Computed values

[r²SCAN] NpOTe (space group P4/nmm) (remark: the magnetic order is undecided): net magnetic moment = 0.0 μB/atom
[r²SCAN+rVV10] HgCd6Te7 (space group R3): net magnetic moment = 0.0 μB/atom
[r²SCAN] titanium molybdenum nitride Ti4MoN5 (space group I4/mmm): density = 6.17 g/cm³, energy above competing phases = 72 meV/atom, cohesive energy = 6.42 eV/atom, states at Fermi level = 0.41 per eV per atom
[r²SCAN] LaNdWO6 (space group I41cd): density = 7.09 g/cm³, energy above competing phases = 22 meV/atom
[r²SCAN] Sb2Si2O7 (space group C2/m): binding energy of a hydrogen-like acceptor = 141.6 meV, orbital radius of a hydrogen-like acceptor = 3.6 Å, binding energy of a hydrogen-like donor = 79.4 meV, orbital radius of a hydrogen-like donor = 6.1 Å, static permittivity that screens a point charge = 15.4
[r²SCAN] Zr5O4N4 (space group F-43m): electronic permittivity by r2SCAN = 5.69
[r²SCAN] magnesium sulfide MgS (space group P4): volume = 18 Å³/atom; vs observed: MgS (Fm-3m): volume = 17.61 Å³/atom (diffraction)
[r²SCAN] Mg3B2N4 (space group Ccce): volume = 14 Å³/atom
[r²SCAN+rVV10] GeAs2O7 (space group R-3c): mean electron effective mass = 0.47 m_e
[r²SCAN] Ca12Gd5ZrTiTa5O36 (space group P-1): volume = 13 Å³/atom
[r²SCAN] tantalum cobalt gallium arsenide Ta2Co2GaAs (space group I-42d): shear modulus = 109 GPa, Young's modulus = 277 GPa
[DD-r²SCANH with spin-orbit coupling] Li6Zn6SbO4(AsO4)5 (space group P1): excess of the least direct gap over the band gap by DD-r2SCANH = 0.00 eV
[r²SCAN] ScHf3C3N (space group Pm-3m): formation energy = -1.2 eV/atom
[PBEsol] CaBe5 (space group P6/mmm): bulk modulus = 85 GPa
[r²SCAN] strontium ruthenium oxide SrRu3O6 (space group C2/m): volume = 14 Å³/atom
[r²SCAN+rVV10] mercury cadmium telluride HgCd2Te3 (space group Cc), neutral tellurium monovacancy (V_Te), under tellurium-rich conditions: formation energy = 1.9 eV